| compound | space group | method | volume per atom [Å³ per atom] | observed |
|---|---|---|---|---|
| CrV2O5 | C2/c | r2SCAN | 10.1 | - |
| half-Heusler NiSbTi | - | r2SCAN | 17.2 | volume 16.87 Å³/atom (diffraction) |
| Bi3Se4 | #166 | r2SCAN+rVV10 | 29.1 | volume 29.67 Å³/atom (diffraction) |
| Sc2Ni3Be7 | P6/mmm | r2SCAN | 11.1 | - |
| Bi2BrO4Sm | #123 | r2SCAN+rVV10 | 17.6 | volume 17.56 Å³/atom (diffraction) |
| CsCo(CO3)2 | R-3 | r2SCAN | 13.0 | - |
| F6MgMnNi | #102 | r2SCAN+U | 11.7 | - |
| CoMn2OsO6 | P1 | r2SCAN+U | 10.8 | - |